Computed values

Task: estimate the PBEsol result for layered perovskite SRO214 (space group I4/mmm).
Answer: mean atomic volume 13 Å³/atom
In experiments on Sr2RuO4 (I4/mmm), the volume is 13.60 Å³/atom (diffraction).

Task: estimate the r²SCAN result for the (101) surface plane of silver tantalate (AgTaO3) (space group P4/mbm) (4.8 Å thick) (remark: doubtful: the cells may differ in a second way, such as a distortion that only some of them made, so their differences needn't come from the stated change).
Answer: electron affinity 3.9 eV